DFT results

| Crystal | Space group | System | Theory | Remark | Result | observed |
|---|---|---|---|---|---|---|
| Janus PtSSe | P3m1 | sheet, 2 layers | PBE+D3(BJ) | doubtful | electron affinity (EA) 5.36 eV | - |
| CoFe | P-6m2 | - | MEAM (force field) | not the ground state | volume 11.4 Å³/atom | CoFe (Pm-3m): volume 11.66 Å³/atom (diffraction) |
| TaMoCN(11-20) surface | P3m1 | slab thickness = 5.8 Å | DFT (PBEsol) | - | γ_surf 2.80 J m⁻² | - |
| Y3Au2 | - | (100) film, about 8 Å thick, with Cu for the outermost Au | DFT (PBEsol) | - | electron work function 3.35 eV | - |
| chromium silicon telluride | R-3 | - | rVV10 | - | highest spin magnetic moment among all atomic sites 3.004 μB | ordered moment 2.8 μB (rhombohedral van der Waals layered, single crystal, for Cr, 2 K, isothermal magnetization) |
| ordered InTe0.5Se0.5 | P6_3mc | - | MACE-MPA-0+D3(BJ) (machine-learned potential) | - | E_f -0.37 eV atom⁻¹ | - |
| ordered Cd0.25Hg0.75S | P-43m | - | PET-OMAD-S (machine-learned potential) | - | Voigt–Reuss–Hill shear modulus 14.79 GPa; Young's modulus (Voigt–Reuss–Hill average) 40.95 GPa; mixing enthalpy with respect to F-43m HgS and F-43m CdS 2.313 meV per atom; νH 0.384; aggregate compressional wave velocity VP 3.365 km s⁻¹; shear sound speed (polycrystalline) 1.459 km s⁻¹ | - |
| RuCo2 | P-3m1 | - | SevenNet-l3i5 (machine-learned potential) | - | volume 12.1 Å³/atom | - |
| InGaAs2 | R3m | (11-20) surface, 10.6 Å film | DFT (PBE) | - | avg. NN distance rNN 2.542 Å; extent of the slab's atomic coordinates along the surface normal 9.316 Å; separation of the closest pair of atoms 2.449 Å | - |
| ordered Sn0.2Si0.3Ge0.5 | Cm | - | DFT-LDA | - | theoretical E_LUMO − E_HOMO 0.164 eV; theoretical largest gap near EF 0.267 eV | - |
| YAl2N3 | P-3m1 | neutral Y vacancy, 24-atom cell | DFT (PBE) | - | mean outward relaxation of the nearest neighbours around the defect 0.083 Å; largest atomic shift in the host crystal 0.097 Å | - |
| Sn2Ge3Si3 | P3m1 | Mn substituting for Si (site 3 of 3), 1 in 12 | rSCAN | doubtful: it includes the strain energy of another functional's geometry | substitutional energy 0.98 eV | - |
| SnGeSiN4 | Imma | Sb_Ge center, substitution level 1/4 | DFT (PBE) | - | theoretical largest gap near EF 1.383 eV; theoretical E_LUMO − E_HOMO 0.000 eV | - |
| InGa2Al3As5P | Cm | - | GFN1-xTB (tight binding) | - | maximum zone-centre phonon frequency ω_max of the modelled cell 395.2 cm^-1; mixing enthalpy with respect to Cm InGa2Al3P6 and Cm InGa2Al3As6 -14.31 meV per atom | - |
| ordered SnS0.5Se0.5(11-20) surface | R-3m | slab thickness = 8.3 Å | DFT (PBE) | doubtful: it includes the strain energy of another functional's geometry | γ_surf 0.11 J m⁻² | - |
| wilkmanite (trinickel tetraselenide) | C2/m | (001) slab, slab thickness = 10.5 Å | PW91 | - | electron work function 5.13 eV | - |
| Bi3SbSe3Te3 | - | two-dimensional crystal | r2SCAN meta-GGA | doubtful | IP 5.63 eV | - |
| ST12 carbon | - | - | GFN1-xTB (tight binding) | - | volume 5.4 Å³/atom | C (Fd-3m): volume 5.67 Å³/atom (293 K, diffraction) |
| Sn2SeS3 | - | neutral Se vacancy in a sheet, 36-atom cell | DFT (PBEsol) | doubtful: the cell's symmetry or starting geometry may have kept it from a lower structure | electron work function 4.98 eV | - |
| LaRhSi3(100) surface | I4mm | slab thickness = 4.2 Å | rev-vdW-DF2 | - | density of states within about 0.2 eV of the Fermi energy 0.652 states/eV per atom | - |
| 3R-MoSSe | - | two-dimensional crystal, 2-layer stack | PBE+D3(BJ) | - | theoretical band gap 0.83 eV | MoSSe (P3m1): optical gap 1.78 eV (film, 1 layer, 0 K, photoluminescence of the neutral exciton) |
| Hg5S4Te | I-4m2 | P substituting for Te, 1 in 5 | DFT (PBEsol) | doubtful | total spin moment per cell 0.244 μB; highest spin magnetic moment among all atomic sites 0.026 μB | - |
| protactinium dicarbide(001) surface | I4/mmm | slab thickness = 9.1 Å | DFT (PBEsol) | - | theoretical band gap 0.00 eV | - |
| fluorite-type Al2Cu(110) surface | Fm-3m | slab thickness = 10.1 Å | rev-vdW-DF2 | - | density of states within about 0.2 eV of the Fermi energy 0.337 states/eV per atom | - |